Calculated properties

PBE run on WS2, two-dimensional structure, +1.5% uniaxial strain along a shortest lattice vector finished: computed energy band gap = 1.72 eV
GW (G0W0 from PBE) run on LiPF4 [P-43m] finished: computed energy band gap = 6.28 eV
HSE03 run on Ba2ZrTiO6 [Fm-3m, cubic], +1% biaxial strain in the (001) plane finished: computed energy band gap = 3.59 eV; vs experiment: unstrained Ba2ZrTiO6 (alloy, Pm-3m): band gap = 3.3 eV (diffuse reflectance)
HSE03 run on SbVO4 [Cmmm], on the lattice of SbNbO4 finished: computed energy band gap = 0.00 eV